crystal  symmetry  case  method  remark  result  experiment
ordered CsSn0.5Ge0.5I3  #123  -  DFT (PBEsol)  -  cell volume per atom 43.4 Å^3/atom  -
alpha-quartz SiO2  -  +2.4% biaxial strain in the (0001) plane  DFT (PBEsol)  -  cell volume per atom 13.5 Å^3/atom  unstrained SiO2 (P3221): volume 12.56 Å³/atom (298 K, diffraction)
ordered Si0.125Ge0.875  #156  -  GFN1-xTB (tight binding)  -  cell volume per atom 24.0 Å^3/atom  -
2H-CuAlO2  #194  -  rev-vdW-DF2  -  cell volume per atom 10.2 Å^3/atom  volume 9.99 Å³/atom (diffraction)
Lu2Zr3Al3  #38  -  LDA+SOC  -  electronic DOS in a window of about ±0.2 eV centered on the Fermi energy 0.838 states/eV per atom  -
PrCoBi  Pnma  -  DFT (PBE)  -  cell volume per atom 23.1 Å^3/atom  -
SnSi6C7  #160  +3% biaxial strain in the (0001) plane  DFT (PBEsol)  -  electron band mass 0.39 m0  -
ordered In0.4Al0.6As0.2Sb0.8  #44  -  PBE+D3  -  electron band mass 0.04 m0  -
ordered Ge0.75Si0.25  #156  +3.6% shear strain between [1-100] and [0001]  DFT (PBE)  -  lowest optical-branch frequency at the BZ center (negative for an imaginary mode) 62.50 cm^-1  -
Mo3Ni  #221  -  SCAN  -  electronic DOS in a window of about ±0.2 eV centered on the Fermi energy 0.768 states/eV per atom; ⟨vF⟩ 5.452 10⁵ m/s  -
IrNiCu2  #99  -  SevenNet-l3i5 (machine-learned potential)  -  compression modulus 148 GPa  -
Ru4Ir  #139  -  DFT (PBE)  -  electronic DOS in a window of about ±0.2 eV centered on the Fermi energy 1.039 states/eV per atom; polarization-averaged intraband plasma energy 8.869 eV; ħω_p,ab 9.198 eV; free-carrier plasma energy in the c direction 8.172 eV; (ρλ)_avg over directions 4.418 10⁻¹⁶ Ω m²; in-plane ρλ product 4.045 10⁻¹⁶ Ω m²  -
Nb4Pd3P8  P-4m2  at 12 GPa  AM05  -  computed band gap Eg 0.00 eV  -
ordered Hf0.75Zr0.25O2  #115  at 12 GPa  DFT (PBE)  -  cell volume per atom 10.7 Å^3/atom  -
Pb2In2O5  #46  -  rSCAN  -  computed band gap Eg 1.62 eV  -
InAlN2  R-3m  on the lattice of ScAlN2  DFT (PBE)  -  lowest optical-branch frequency at the BZ center (negative for an imaginary mode) 209.8 cm^-1; average electronic part of the relative permittivity 6.915  -
ordered SnSe0.25S0.75  #221  -  DFT (PBEsol)  without LO-TO splitting  highest optical phonon frequency at Γ 107 cm^-1  -
Fe2O3  R-3c  +1% biaxial strain in the (10-10) plane  rigid-ion Morse (force field)  -  cell volume per atom 9.6 Å^3/atom  unstrained Fe2O3 (C2/c): volume 10.07 Å³/atom (293 K, diffraction)
ZrNbN2  #187  -0.5% biaxial strain in the (0001) plane  DFT (r2SCAN)  -  electronic DOS in a window of about ±0.2 eV centered on the Fermi energy 0.368 states/eV per atom; ⟨vF⟩ 4.238 10⁵ m/s; energy relative to the unstrained structure 1.197 meV atom⁻¹; average in-plane stress (tensile positive) -3.260 GPa  -
WO3  #221  -  DFT (PBEsol)  -  computed smallest direct gap 1.614 eV  WO3 (P21/c): smallest direct gap 3.5 eV (direct optical gap, photoelectrochemical)
Ta2O5  #65  -  SevenNet-l3i5 (machine-learned potential)  -  cell volume per atom 14.2 Å^3/atom  Ta2O5 (Pmmm): volume 12.73 Å³/atom (diffraction)
LiWRu2  Fm-3m  -  MACE-MPA-0 (machine-learned potential)  -  G_VRH 95.42 GPa; isotropic Young's modulus in the Voigt–Reuss–Hill (VRH) scheme 252.6 GPa; elastic tensor component C11 363.3 GPa; elastic tensor component C12 176.5 GPa; elastic tensor component C44 96.81 GPa; νH 0.324  -
Tl3BiCl6  #225  -  MACE-MPA-0+D3(BJ) (machine-learned potential)  -  E_form -1.15 eV per atom  -
double perovskite Ba2ScNbO6  -  -  hybrid DFT (HSE06)  -  computed band gap Eg 4.10 eV  -
cubic SrVO3  Pm-3m  -  DFT (PBE)  doubtful  magnetic moment 0.07 μ_B/atom  -
NaBiSSe  #109  -0.5% biaxial strain in the (110) plane  DFT (PBE)  -  a-axis length 5.817 Å; lattice constant c 12.00 Å; ρ 5.612 g/cm³; average nearest-neighbor distance 2.856 Å; shortest S nearest-neighbour distance 2.802 Å; longest S bond length in the first coordination shell 3.018 Å  -
CrCuSeTe  P3m1  +1.6% uniaxial strain along [0001], other dimensions held  DFT-LDA  -  magnetic moment 0.76 μ_B/atom  -
Pt3Fe  P4/mmm  -  PET-OMat-S (machine-learned potential)  -  cell volume per atom 14.9 Å^3/atom  Pt3Fe (Pm-3m): volume 14.42 Å³/atom (diffraction)
matlockite-type BiOBr  -  +1.5% uniaxial strain along [100]  rev-vdW-DF2  doubtful  orientationally averaged effective hole mass (harmonic average) 1.179 m0  -
ZrPt2Se6  #164  +2.4% biaxial strain in the (0001) plane  GFN1-xTB (tight binding)  doubtful: it relaxed to a cell whose proportions differ from the given one's by over 8%  cell volume per atom 20.6 Å^3/atom  -
SnGeSi6  P-42m  -  DFT-LDA  without LO-TO splitting  highest optical phonon frequency at Γ 469 cm^-1  -
TlInN2  #156  +2% biaxial strain in the (10-10) plane, other dimensions held  DFT (PBEsol)  -  energy relative to the unstrained structure 9.780 meV atom⁻¹; average in-plane stress (tensile positive) 5.035 GPa  -